Simulation summary

Compound	Space group	System	Functional	Remark	Maximum zone-center phonon frequency (no LO-TO splitting) [cm⁻¹]	measured
Ca₄Au₂SbP	P2/m, No. 10	at the lattice parameters of Ca₄Au₂AsP	PET-OMat-S (machine-learned potential)	without LO-TO splitting	261	-
Ta4W	R-3m	-	PET-OMAD-S (machine-learned potential)	without LO-TO splitting	169	-
MoCo	P4/mmm, No. 123	-	HSE12s	without LO-TO splitting	266	-
Sn₃Ge₂Si₃	P3m1, No. 156	-	PET-OMat-S (machine-learned potential)	without LO-TO splitting	354	-
La₂IrCuC	P4/mmm, No. 123	-	SevenNet-0 (machine-learned potential)	without LO-TO splitting	607	-
NbGaF₆	R3̄, No. 148	-	DFT-r2SCAN	without LO-TO splitting	667	-
beta-BiAsO₄	-	-	DFT-PBEsol	without LO-TO splitting	777	-
CsSr₂F₅	I4/mmm, No. 139	-	WC	without LO-TO splitting	380	-
B19 MoIr	Pmma, No. 51	biaxially strained by -1% in the (001) plane	MACE-MPA-0 (machine-learned potential)	without LO-TO splitting	207	-
PdSn	P6₃/mmc, No. 194	-	SG4	without LO-TO splitting	223	-
CoNi	R3̄m, No. 166	-	CHGNet 0.3.0 (machine-learned potential)	without LO-TO splitting	249	-
TaV₂Mn	Immm, No. 71	-	DFT-PBEsol	without LO-TO splitting	295	-
RhInO₄	P2₁/c, No. 14	-	DFT-PBEsol	without LO-TO splitting	687	-
GaNbO₄	I4̄, No. 82	-	DFT-PBEsol	without LO-TO splitting	1014	-
Sr2Mg2SiGe	P4mm	-	DFT-PBEsol	without LO-TO splitting	289	-
ilmenite-type LiNbO3	R-3	+2% biaxial strain in the (11-20) plane, other dimensions held	DFT-HSE06	without LO-TO splitting	802	unstrained LiNbO3 (R-3): highest zone-centre phonon = 738 cm⁻¹ (powder, Raman scattering)
InBiO₄	Cmmm, No. 65	-	DFT-r2SCAN	without LO-TO splitting	677	-
Ti₆GaSi	P6̄m2, No. 187	-	DFT-PBEsol	without LO-TO splitting	301	-
Cs₃Ag₂Br	P4/mmm, No. 123	at the lattice parameters of Cs₃Ag₂I	rev-vdW-DF2	without LO-TO splitting	77	-
MnNi₄Ga₃	R3̄m, No. 166	-	DFT-PBEsol	without LO-TO splitting	250	-
TiRhAg	C2/c, No. 15	-	DFT-HSE06	without LO-TO splitting	253	-
SnGe4Se4Te	R3m	+1.5% biaxial strain in the (0001) plane	DFT-r2SCAN	without LO-TO splitting	195	-
TiSSe	R3̄m, No. 166	-	rVV10	without LO-TO splitting	349	-
RbTlO₂	R3m, No. 160	-	PET-OMAD-S (machine-learned potential)	without LO-TO splitting	411	-